Cs2KTiF6 (Fm-3m): calculated and measured properties

Volume
- calculated, DFT (r2SCAN): 18.81 Å³/atom
- calculated, PET-OMat-S (machine-learned potential): 19.79 Å³/atom
- calculated, r2SCAN-L: 18.68 Å³/atom
- calculated, DFT-PBEsol: 18.48 Å³/atom
- lab: 18.93 Å³/atom (diffraction)

Lattice constant a
- calculated, DFT-PBEsol: 9.05 Å
- calculated, DFT (r2SCAN): 9.094 Å
- lab: 9.12 Å (cubic elpasolite)
- lab: 9.115 Å (diffraction)